## AlScN2(10-10) slab (#166), film 4.4 angstroms in thickness
PBE results
ionization energy: 3.22 eV

## GaInSeTe(100) slab (#5), film 4.2 angstroms in thickness
LDA results
ionization energy: 5.41 eV

## AlB3P2As2 (R3m), (11-20) surface, 8.5 Å film
LDA results
ionization energy: 5.31 eV

## W4SeS7, 2D form
r2SCAN results
remark: doubtful
ionization energy: 5.95 eV

## AlInAsSb(11-20) slab (#156), film 6.4 angstroms in thickness
PBEsol results
ionization energy: 4.98 eV

## AlGaLi2O4(010) slab (#12), film 7.1 angstroms in thickness
r2SCAN results
ionization energy: 6.08 eV

## rhombohedral CrBr3, 2D form, 2L
HSE06 results
ionization energy: 7.42 eV

## ZnCdF4(010) slab (#65), film 14.0 angstroms in thickness
r2SCAN results
ionization energy: 8.39 eV

## low cristobalite (SiO2), (001) facet, film 5.3 angstroms in thickness
rev-vdW-DF2 results
ionization energy: 7.97 eV
experimental value: SiO2 (amorphous): ionisation energy = 9.4 eV

## LaAgO2 (R-3m), (11-20) surface, 3.8 Å film
PBEsol results
ionization energy: 4.69 eV

## tetradymite-type Bi2Te2Se (#166), 2D form, layer count 1
PBE+D3 results
ionization energy: 5.40 eV

## Au2O3(010) slab (#43), film 12.8 angstroms in thickness
PBEsol results
ionization energy: 6.56 eV

## Pb4S2SeTe(11-20) slab (#160), film 8.8 angstroms in thickness
BLYP results
ionization energy: 4.35 eV

## Si2CGe (Cm), (010) surface, 3.5 Å film
PBE results
ionization energy: 4.82 eV

## vacancy-ordered double perovskite SnCs2Cl6(111) slab (#225), film 12.4 angstroms in thickness
LDA results
ionization energy: 6.87 eV

## Al2NP(11-20) slab (#160), film 10.3 angstroms in thickness
PBE+D3 results
ionization energy: 4.91 eV

## Bi2OS2 (#129), 2D form, layer count 1
PBE+D3(BJ) results
ionization energy: 5.02 eV

## In2NAs(11-20) slab (#160), film 5.8 angstroms in thickness
r2SCAN results
ionization energy: 4.99 eV

## paralaurionite (HPbOCl), 2D form, layer count 1
LAK results
ionization energy: 6.22 eV

## HfO2(100) slab (#137), film 10.7 angstroms in thickness
PBEsol results
ionization energy: 5.74 eV

## Ga6Se3Te2S, neutral Te-on-Se antisite (site 1 of 2) in a sheet, 36-atom cell
PBE+D3(BJ) results
remark: doubtful
ionization energy: 5.73 eV

## RbCsClI(11-20) slab (#160), film 5.1 angstroms in thickness
vdW-DF-cx results
ionization energy: 5.12 eV

## LiBiBr4 (C2/m), sheet, 2 layers
PBE+D3(BJ) results
ionization energy: 6.95 eV

## beta-GaS (#194), 2D form, 4L
PBE+D3(BJ) results
ionization energy: 5.77 eV
experimental value: GaS (P63/mmc): ionisation energy = 6.5 eV (ultraviolet photoemission in ultrahigh vacuum)